DFT results

At the DFT-LDA level, CaTl2Br4 (C2/m) shows a calculated band gap of 3.04 eV. According to HSE06@PBE, the (001) surface of scheelite-type CaMoO4 (I41/a) (8.5 Å film) has a calculated band gap of 5.24 eV. Experiment gives bulk CaMoO4 (tetragonal scheelite, I41/a) a band gap of 3.79 eV (powder, UV-vis diffuse reflectance). According to GGA-PBEsol, a (110) slab of Zr2VN2 (C2/m) (slab thickness = 12.3 Å) has a calculated band gap of 0.00 eV. According to r2SCAN+rVV10, GeSe (germanium monoselenide) (Imm2) has a calculated band gap of 0.67 eV. Measurements on GeSe (Pnma) find a band gap of 1.0 eV (single crystal, optical absorption).